When Ge1 O6 Ru2 (P-31m, No. 162) is calculated with GAM, the cell volume per atom is 10.3 A^3/atom.

Experimentally, unstrained CuGaO2 (R-3m) has a band gap of 2.55 eV (powder, optical absorption). We ran GW (G0W0 from PBEsol) on delafossite copper(I) gallium oxide (R-3m, No. 166) ((10-10)-plane biaxial strain: +1%, cell clamped out of plane) and found that its calculated energy gap is 1.98 eV.

When Mg6AgSn (P4/mmm) (on the lattice of Mg6InSn) is calculated with PBEsol, the intrinsic resistivity at 300 K is 10.7 micro-ohm cm.

When Be3 Se5 Te1 Zn3 (P3m1, No. 156) is calculated with PET-OMAD-S (machine-learned potential), the bulk modulus is 65 GPa.

We ran r2SCAN on In3Al3N2As4 (P3m1) and found that its formation enthalpy is -0.23 eV atom⁻¹.

When ordered NaSe0.25S0.75 (P3m1, No. 156) is calculated with PET-OMat-S (machine-learned potential), the formation enthalpy is -0.84 eV atom⁻¹.

When C1 La1 N2 O2 Sc1 (P3m1, No. 156) is calculated with mBEEF, the formation enthalpy is -2.26 eV atom⁻¹.

We ran HSE06 on Ga1 O1 Sc3 (Pmmm, No. 47) and found that its DOS within ~0.2 eV of EF is 0.392 states/eV per atom.

When B20 ruthenium monosilicide (+1.5% [001] uniaxial strain) is calculated with CHGNet 0.3.0 (machine-learned potential), the strain energy is -8.624 meV atom⁻¹ and the applied uniaxial stress (σ > 0 for tension) is 0.256 GPa.

When Ga1 O1 P1 S3 (P1, No. 1) is calculated with r2SCAN, the lattice parameter a is 5.265 Å, the b-axis lattice constant is 5.624 Å, the c-axis length is 5.679 Å, the density ρ is 2.794 g cm⁻³, the mean nearest-neighbour (NN) spacing is 1.855 Å and the minimum first-shell distance around S is 2.043 Å.

We ran MACE-MPA-0 (machine-learned potential) on D022 vanadium trialuminide (I4/mmm, No. 139) (-1.6% [100] uniaxial strain) and found that its cell volume per atom is 14.2 A^3/atom.

When Nb1 Ta5 (Cmmm, No. 65) is calculated with PET-OMat-S (machine-learned potential), the modulus of rigidity (Hill average) is 30.75 GPa, the VRH Young's modulus is 87.39 GPa, the Poisson's ratio νH in the Hill approximation is 0.421, the longitudinal wave speed cL in a polycrystal is 3.857 km/s, the transverse wave speed cT in a polycrystalline solid is 1.426 km/s and the Debye temperature from elastic constants is 183.1 K.

When CoNiGa2 (P4/mmm) is calculated with rSCAN, the net magnetic moment μ is 0.28 μB per atom.

When Ba4 In1 P4 Tl3 (Cm, No. 8) is calculated with r2SCAN+D4 (remark: doubtful), the mean clamped-ion dielectric constant is 11.14 and the orientationally averaged refractive index in the long-wavelength limit is 3.338.

We ran PBEsol on cadmium indium selenide (I4/m, No. 87) and found that its lowest Γ-point phonon frequency excluding acoustic modes (imaginary reported as negative) is 49.54 cm^-1.

When C2 Cs1 Ga1 S6 (R-3, No. 148) is calculated with r2SCAN, the calculated energy gap is 0.87 eV.